Computed values

According to LDA+U, the (0001) surface plane of AmCl<sub>3</sub> (space group P6<sub>3</sub>/m) (8.2 Å film) has a magnetic moment per atom of 1.50 μ_B/atom.
According to r2SCAN, Lu on a lattice site in Ag (1 in 27) has an a-axis length of 4.127 Å, an average of the 12 shortest interatomic distances from the doping site of 2.945 Å and a change in average atomic volume of 1.791 %.
At the PBEsol level, the (11-20) surface plane of Zr<sub>2</sub>MgN (space group R3m) (4.9 Å film) shows a surface energy γ of 1.74 J/m^2.
At the PBEsol level, ZnMgSr<sub>2</sub> (space group Fm-3m) shows a near-Fermi-level density of states (DOS, window half-width ≈ 0.4 eV) of 0.790 states/eV per atom.
At the r2SCAN level, a neutral Cs-site vacancy in RhCs<sub>2</sub>F<sub>4</sub>Cl<sub>2</sub> (space group I4/mmm) (36-atom cell) shows a M<sub>tot</sub> per cell of 5 μB and a largest local magnetic moment (spin contribution) of 0.760 μB.
At the rev-vdW-DF2 level, SnZrSe<sub>3</sub>Te (space group Cc) shows a volume per atom of 28.3 Å³/atom.
According to LDA, Bi replacing Sn (next to 1 Ge and 3 Sn) in Sn<sub>3</sub>Ge<sub>7</sub>Si<sub>2</sub> (space group P3m1) (1 in 9) has a near-Fermi-level density of states (DOS, window half-width ≈ 0.4 eV) of 0.222 states/eV per atom.
At the PBEsol level, Nb<sub>2</sub>LiKO<sub>6</sub> (space group R3) shows a conduction-band effective mass of 0.98 m0.
When undoped BN (hexagonal, P63/mmc) is measured, the band gap is 5.95 eV. At the HSE06 level, Cr replacing B in w-BN (space group P6<sub>3</sub>mc) (1 in 24) (remark: doubtful) shows a calculated largest E<sub>g</sub> near the Fermi energy of 2.156 eV.
According to HSE06, the (010) surface plane of Nb<sub>2</sub>Te<sub>3</sub> (space group C2/m) (3.6 Å film) has a calculated E<sub>gap</sub> of 0.64 eV.
According to LDA, Cu substituting for Zn (site 1 of 3) in Cd5Zn3Se6Te2 (space group R3m) (1 in 9) (remark: doubtful: it includes the strain energy of another functional's geometry) has a substitution energy E<sub>sub</sub> of 1.28 eV.
At the r2SCAN+D3(BJ)-ATM level, AlZr<sub>2</sub>HfN (space group Cmcm) shows an E<sub>f</sub> of -1.11 eV/atom.
According to PBEsol, the (110) surface plane of CoRu<sub>4</sub>Hf<sub>5</sub> (space group P4/mmm) (9.1 Å film) has a near-Fermi-level density of states (DOS, window half-width ≈ 0.2 eV) of 0.542 states/eV per atom.
At the r2SCAN level, the (010) surface plane of PdIrNb<sub>2</sub>Si<sub>2</sub> (space group Pmc2<sub>1</sub>) (22.0 Å film) shows a surface energy γ of 2.82 J/m^2.
At the PBEsol level, Ca4Po3Te (space group Pm-3m) shows an E<sub>f</sub> of -1.44 eV/atom.
According to PBEsol, BeRbI<sub>3</sub> (space group C2/m) has a θ<sub>D</sub> from the mean sound velocity of 105.3 K.
At the r2SCAN+rVV10 level, the (111) surface of L12 TiIr3 (space group Pm-3m) (11.1 Å film) shows a near-Fermi-level density of states (DOS, window half-width ≈ 0.2 eV) of 0.932 states/eV per atom.
At the PBEsol level, Cu<sub>2</sub>MgSiS<sub>2</sub>TeSe (space group Cm) (remark: doubtful) shows an orientationally averaged electronic relative permittivity ε<sub>r</sub>,∞ of 8.339 and a long-wavelength index of refraction (isotropic average) of 2.888.
When ZrPo (P63/mmc) is measured, a = 4.031, c = 6.907 Å (NiAs type, 298 K). According to r2SCAN, ZrPo (space group P63/mmc) has an a-axis length of 3.834 Å, a lattice parameter c of 8.216 Å, a density ρ of 9.532 g cm⁻³, a mean distance to the closest neighbouring atom of 3.020 Å and a shortest interatomic distance d<sub>min</sub> of 3.020 Å.
At the r2SCAN+SOC level, the (100) surface plane of Ag<sub>5</sub>Pt<sub>6</sub> (space group C2/m) (14.7 Å film) shows a vacuum work function of 5.22 eV.
At the PBEsol level, ilmenite-type SnZnO<sub>3</sub> (space group R-3) shows an E<sub>f</sub> of -1.58 eV/atom.
According to PET-MAD-S 1.6 (machine-learned potential), Li replacing Ge (next to 3 Se and 3 Te) in Sn<sub>2</sub>Ge<sub>2</sub>SeTe<sub>3</sub> (space group R3m) (1 in 8) has a substitution energy E<sub>sub</sub> of -2.03 eV.
According to PBEsol, CoLaGeN (space group P4/nmm) has a bulk modulus B<sub>0</sub> of 146 GPa.
At the r2SCAN+D3(BJ)-ATM level, a neutral Tl interstitial in Fr2ScTlBr6 (space group Fm-3m) (30-atom cell) shows a calculated largest E<sub>g</sub> near the Fermi energy of 2.566 eV and a calculated energy gap between occupied and unoccupied states of 0.000 eV.
According to HSE06, BiY<sub>2</sub>PS<sub>2</sub> (space group P-4m2) has a volume per atom of 22.0 Å³/atom.
At the MS-PBEl level, the (110) surface of Y5Ag (space group P4/mmm) (5.0 Å film) shows a vacuum work function of 2.67 eV.
In experiments on bulk PbS0.5Se0.5 (alloy, Fm-3m), the band gap is 0.33 eV (300 K). At the HSE06 level, the (110) surface plane of Pb<sub>2</sub>SSe (space group I4<sub>1</sub>/amd) (8.5 Å film) shows a calculated minimum direct energy gap of 1.913 eV.
According to r2SCAN, the neutral H interstitial in TiSc<sub>2</sub>SrO<sub>6</sub> (space group Pmn2<sub>1</sub>) (40-atom cell, from the pure elements) has a defect formation enthalpy ΔH<sub>f</sub> of 1.10 eV.
According to LDA, a neutral Te-site vacancy in SnY<sub>5</sub>Te<sub>4</sub> (space group I4/m) (30-atom cell) has a near-Fermi-level density of states (DOS, window half-width ≈ 0.4 eV) of 0.516 states/eV per atom.
At the MACE-MPA-0 (machine-learned potential) level, Sn replacing In in InPtF<sub>6</sub> (space group C2/m) (1 in 4) (remark: doubtful: it includes the strain energy of another functional's geometry) shows a substitution energy E<sub>sub</sub> of 0.56 eV.
At the r2SCAN level, a neutral Pt vacancy in PtCu (space group I41/amd) (32-atom cell, Pt-rich) shows a defect formation enthalpy ΔH<sub>f</sub> of 1.10 eV.
At the r2SCAN level, the (010) surface plane of MnHfO<sub>4</sub> (space group P2/c) (15.4 Å film) (remark: not the ground state) shows a largest local magnetic moment (spin contribution) of 2.571 μB.